Calculated properties

crystal	space group	theory	remark	formation energy [eV/atom]	experiment
Hf₄ZrCu	P4/mmm, tetragonal	HSE	doubtful: it includes the strain energy of another functional's geometry	0.00	-
K₂SnHfSe₄	P2/m, monoclinic	GGA-PBEsol	-	-1.11	-
BeHg₇SSe₇	P3m1, trigonal	LDA	doubtful: it includes the strain energy of another functional's geometry	-0.23	-
MgCdSi₂Sb₂As₂	C2, monoclinic	HSE	-	-0.16	-
MgCo3Mn6O16	P3m1	BEEF-vdW	not the ground state	-1.63	-
NiRh₃Al₆	Amm2, orthorhombic	TPSS	doubtful: it includes the strain energy of another functional's geometry	-0.77	-
InGaPSb	P21/m	GGA-PBEsol	-	0.00	-
Ca₂Sn₂SbP	P4mm, tetragonal	HSE	doubtful: it includes the strain energy of another functional's geometry	-0.67	-
Ga₃Al₂AsSb₄	Imm2, orthorhombic	HSE	-	-0.30	-
Ta₃Ru	Fm-3m, cubic	RPA@r2SCAN	-	-0.22	-
ScPdSi	P-62m, hexagonal	HSE	doubtful: it includes the strain energy of another functional's geometry	-1.10	-
Co2FeAl	P4/mmm	r²SCAN	-	-0.38	Co2FeAl (alloy, Pm-3m): formation enthalpy -90 kJ/mol, or -0.2332 eV/atom (298 K, high-temperature direct synthesis calorimetry)